Computed values

B2 AlIr; PBE; E$_{form}$: -0.96 eV/atom; vs expt.: formation enthalpy -185.5 kJ/mol (powder, direct synthesis calorimetry)
RuVSi (space group F$\bar{4}$3m); SCAN (remark: doubtful: it includes the strain energy of another functional's geometry); E$_{form}$: -0.36 eV/atom